Simulation summary

HSE06 hybrid DFT gives RbSc2Cl7 (space group Cmmm) (-1.5% biaxial strain in the (001) plane) a calculated E_g of 3.87 eV.

B3PW91 gives Cd2HgZnSe4 (space group Cm) a calculated min. direct gap of 1.389 eV.

PET-MAD-S 1.6 (machine-learned potential) gives HfFeIrIn (space group F-43m) (-1.2% biaxial strain in the (110) plane) a min. optical phonon freq. at Γ (imag. as negative) of 162.7 cm-1.

MACE-MPA-0 (machine-learned potential) predicts that B19 PdTi has a formation energy of -0.55 eV per atom.

DFT (PBEsol) gives NiNbSi (space group #129) an atomic volume of 13.3 Å3/atom.

HSE06 hybrid DFT predicts that Al3Ga2P2Sb3 (space group #160) (at 1.5 gigapascals) has a cell parameter a of 4.120 angstrom, a lattice parameter c of 50.81 angstrom, a density ρ of 4.320 g/cm3 and a mean NN distance of 2.469 angstrom.

HSE06 hybrid DFT gives Ga2Ni2La (space group #139) a mean density of states in a window of roughly ±0.2 eV centred on E_F of 0.666 states/eV per atom.

DFT-LDA gives InNa2I3 (space group #71) a formation energy of -1.27 eV per atom.

DFT (PBEsol) predicts that SnCaSr2Te2Se2 (space group #10) has a calculated E_g of 1.57 eV.

EAM (force field) gives fluorite-type Al2Au (-1.2% isotropic strain within the (001) plane) a min. optical phonon freq. at Γ (imag. as negative) of 158.0 cm-1.

PBEsol+DMFT gives PdRuP (space group #216) a maximum long-time d-shell magnetic moment in the paramagnetic phase of 0.083 Bohr magnetons, a largest equal-time local magnetic moment of any d shell of 1.477 Bohr magnetons and a m*/m_band of 1.138.

r2SCAN meta-GGA gives ZnCo4Sc (space group #216) a min. optical phonon freq. at Γ (imag. as negative) of 131.4 cm-1.

rVV10 gives CNH6F (space group R3m) an atomic volume of 8.3 Å3/atom.

AK13 gives chalcopyrite MgSiP2 (space group #122) a calculated E_g of 2.67 eV. In the lab, MgSiP2 (I-42d) shows a band gap of 2.34 eV (chalcopyrite, UV-vis-NIR transmittance).

DFT (PBEsol) predicts that PtCa2N2 (space group #139) (remark: without LO-TO splitting) has a maximum zone-center phonon frequency (no LO-TO splitting) of 754 cm-1.

DFT (PBEsol) predicts that Zn2K2AsSb (space group #187) has an elastic stiffness constant C44 of 13.00 GPa, a Poisson's ratio (Voigt–Reuss–Hill average) of 0.231, a v_L (polycrystal) of 3.784 km/s, a S-wave velocity of the polycrystalline material of 2.237 km/s and a Θ_D (elastic) of 241.9 K.

r2SCAN meta-GGA predicts that Ir7Fe (space group #225) (remark: not the ground state) has a density ρ of 20.68 g/cm3, a mean NN distance of 2.709 angstrom, a cell parameter a of 7.664 angstrom and an average Fe-site bond length (12 nearest neighbors) of 2.709 angstrom.

DFT-LDA predicts that InTi3 (space group #139) (remark: doubtful: it includes the strain energy of another functional's geometry) has a formation energy of -0.16 eV per atom.

rVV10 gives W2OF8 (space group #12) (+1.2% isotropic strain within the (001) plane) a mean density of states in a window of roughly ±0.4 eV centred on E_F of 0.491 states/eV per atom, a total energy per atom referenced to zero strain of 0.312 meV atom⁻¹ and a direction-averaged in-plane stress σ_ip (positive for tension) of 0.269 GPa.

DFT (PBEsol) gives VPt (space group Pm-3m) (on the lattice of VRu) a magnetic moment per atom of 0.64 μB per atom.

PBEsol+DMFT gives PtPd2V (space group #123) (-1.6% isotropic strain within the (100) plane) a maximum long-time d-shell magnetic moment in the paramagnetic phase of 1.433 Bohr magnetons, a largest equal-time local magnetic moment of any d shell of 2.277 Bohr magnetons and a m*/m_band of 2.241.

BLYP gives HfWSn (space group I4/mmm) a mean density of states in a window of roughly ±0.2 eV centred on E_F of 0.757 states/eV per atom.

RPA@r2SCAN predicts that cubic ZrMgF6 has a formation energy of -3.86 eV per atom.

DD-PBE0 predicts that Rb6Te2SeS (space group #143) has a calculated E_g of 3.37 eV.